The (101) surface of La₃NTe₃ (Pnma) was studied in r²SCAN, where its specific surface energy equals 0.35 J/m². C₄Hf₆In₃ (P6̄m2) was studied in r²SCAN, where its G-modulus equals 91 GPa and its elastic modulus (E) equals 226 GPa. Within r²SCAN, AlC₂V₃ (P6₃/mmc) is found to have an E_form of -0.61 eV atom⁻¹. Within r²SCAN, Y₃Zn (Pnma) is found to have an E_form of -0.16 eV atom⁻¹. The V(S)× defect in As₂Ca₃Cd₂S₂ (R3̄m) (S-rich) was studied in r2SCAN+rVV10, where its formation enthalpy equals 5.35 eV. Within GGA-PBEsol, Pt6Ga5Sn (P-62m) is found to have a net magnetic moment μ of 0.00 Bohr magnetons per atom. B₆CLi (Amm2) was studied in r2SCAN+rVV10, where its E_form equals -0.27 eV atom⁻¹. Within the study of a defect (r2SCAN, against HSE06's band edges), the Ni(Cu) defect in Cu₃RbTe₂ (P3̄m1) is found to have a mid-gap defect formation energy in the most favourable chemical-potential limit of 0.68 eV. Within vdW-DF-cx, AlReSi (P4/nmm) is found to have a net magnetic moment μ of 0.00 Bohr magnetons per atom. As₃LiO₈ (C2/c) was studied in r2SCAN+rVV10, where its net magnetic moment μ equals 0.00 Bohr magnetons per atom. The (110) surface of Ba2PbO2(SO4) (Cmc21) was studied in r²SCAN, where its specific surface energy equals 0.36 J/m². ClHgS (P3̄m1) was studied in r2SCAN+rVV10, where its mass density equals 5.19 g/cc, its energy relative to competing phases equals 322 meV atom⁻¹ and its crystal binding energy relative to isolated atoms equals 1.93 eV atom⁻¹. Ge₇S₈Tl₂ (P2₁/c) was studied in HSE, where its isolated monolayer bandgap (HSE06) equals 1.57 eV. marcasite-type RuSb₂ was studied in r²SCAN, where its theoretical smallest direct band-gap energy E_g,dir equals 0.60 eV. Experimentally, it has a smallest direct gap of 0.79 eV (orthorhombic marcasite-type, single crystal, along c, infrared reflectivity). Pt₈Y (I4/mmm) was studied in r²SCAN, where its compression modulus equals 227 GPa. B₃NaO₉SrTl₂ (R3) was studied in r²SCAN, where its E_form equals -2.08 eV atom⁻¹. Within HSE, I₃Sm (Cmcm) (remark: 4f levels left out) is found to have a theoretical band-gap energy of 2.53 eV. Within r2SCAN+U+rVV10, O₁₂P₂SiTeTi (P1̄) is found to have a volume of 12.9 Å3/atom. Within r²SCAN, the (001) surface of BaScGe (P4/nmm) is found to have a specific surface energy of 0.34 J/m². A neutral Cu vacancy in Ni8PdCu (P4/m) was studied in r2SCAN+rVV10, where its change in net magnetic moment per vacancy equals 0.44 μB. Within an optimally tuned hybrid (PBE-based), Ca₂MoNO₅Y (Cmc2₁) is found to have a tuned short-range Fock exchange fraction α of 27.1 % and a WF spread Ω for the orbital used to tune the hybrid of 1.19 Å². Within r²SCAN, Zr3Mn2Ge3 (Cmcm) is found to have a net magnetic moment μ of 0.00 Bohr magnetons per atom. The (111) surface of SrCa(O2)2 (C2) was studied in r²SCAN, where its specific surface energy equals 0.68 J/m². Within r2SCAN+rVV10, AsBrZn₂ (Pna2₁) is found to have a net magnetic moment μ of 0.00 Bohr magnetons per atom.